DFT results

| Formula | Space group | System | lab value | Theory | Atomic volume [A^3/atom] |
|---|---|---|---|---|---|
| PbSnSeTe | P4/mmm | +2% uniaxial strain along [110] | - | PET-MAD-S 1.6 (machine-learned potential) | 31.9 |
| ordered Sn0.125Si0.875C | P3m1, trigonal | under uniaxial strain of +3% in the [11-20] direction | - | GFN1-xTB (tight binding) | 11.7 |
| Mg3Zn2S5 | Immm | -2% uniaxial strain along [010] | - | GGA-PBE | 17.4 |
| TlI | P63/mmc | - | TlI (Pm-3m): volume = 36.99 Å³/atom (diffraction) | r2SCAN+rVV10 | 52.7 |
| rock-salt yttrium nitride | - | under uniaxial strain of +1.6% in the [110] direction | unstrained YN (Fm-3m): volume = 14.65 Å³/atom (diffraction) | GGA-PBEsol | 14.4 |
| Cs2Te | P63/mmc | - | - | r2SCAN meta-GGA | 48.9 |
| MgAg2Al | Fm-3m, cubic | - | - | r2SCAN meta-GGA | 16.8 |
| ZrNBr | Pmmn | +0.8% biaxial strain in the (001) plane | unstrained ZrNBr (Pmmn): volume = 21.37 Å³/atom (diffraction) | MACE-MPA-0+D3(BJ) (machine-learned potential) | 21.3 |
| WTa | Cmmm | - | - | EAM (force field) | 16.8 |
| ordered Sn0.25Ge0.75Br2 | P-6m2, hexagonal | - | - | rev-vdW-DF2 | 32.7 |
| TiNbRu4RhAl3 | Amm2 | - | - | GGA-PBEsol | 13.9 |
| BaSnZr2O6 | Pmm2, orthorhombic | - | - | SevenNet-l3i5 (machine-learned potential) | 15.4 |